MgRhNiIn (F-43m, no. 216)
functional: PET-OMat-S (machine-learned potential)
B0: 122 GPa

COSe (R3m)
functional: HSE06+D3(BJ)
calculated electronic band gap: 5.10 eV

Nb2WReS8 (Pmm2, no. 25), on the lattice of Nb2WReSe8
functional: rVV10
B0: 23 GPa

Cu2TiF6 (P-31m)
functional: PBEsol
remark: doubtful
average ε∞: 8.447
direction-averaged n(0): 2.906

Hf3NbCu4 (P4/mmm, no. 123)
functional: MACE-MPA-0 (machine-learned potential)
elastic stiffness constant C44: 69.38 GPa
Poisson's ratio νH in the Hill approximation: 0.374

SnHg3S4 (P-43m, no. 215), +2% biaxial strain in the (001) plane
functional: GW (G0W0@r²SCAN)
calculated electronic band gap: 0.90 eV

In2Ga4AlP7 (R3m, no. 160)
functional: HLE17
calculated minimum direct band gap: 1.438 eV

Sr2AuZn (P2_1/m, no. 11), +0.75% biaxial strain in the (001) plane
functional: PET-MAD-S 1.6 (machine-learned potential)
energy difference ΔE with respect to the unstrained lattice: 0.536 meV per atom
average of the two in-plane principal stresses (tension taken as positive): 0.378 GPa

La4Y2Ge3Se3 (C2/m)
functional: PET-OMat-S (machine-learned potential)
softest optical mode frequency at q = 0 (negative if unstable): 84.91 cm^-1

USn (R-3m, no. 166)
functional: SOGGA
remark: without LO-TO splitting
top zone-centre optical mode: 158 cm^-1

UAgGa (P63/mmc)
functional: r²SCAN
average volume per atom: 19.9 Å³/atom

Cd2EuSb2 (P-3m1)
functional: PBEsol+SOC
magnetic moment per atom: 1.38 Bohr magnetons per atom
experimental value: saturation moment per atom = 1.4 μB (trigonal, single crystal, in a saturating field, 2 K, isothermal magnetisation)

Cd4HgSeTe4 (I4mm), on the lattice of Pb4HgSeTe4
functional: HSE06
remark: doubtful: a control may not isolate what it is meant to, or may not be quite as described
electronic density of states near the Fermi level (within about 0.2 eV): 0.390 states/eV per atom

BaHfSb2O8 (P-3m1)
functional: HSE06
calculated minimum direct band gap: 4.321 eV

Kr (Fm-3m, no. 225)
functional: LDA+SOC
calculated minimum direct band gap: 6.563 eV
experimental value: Kr (solid, Fm-3m): band gap = 11.6 eV (single crystal)

C8H10P2 (P2_1/c, no. 14)
functional: HSE06+D3(BJ)
remark: doubtful
mh* (harmonic average over directions): 3.282 m_0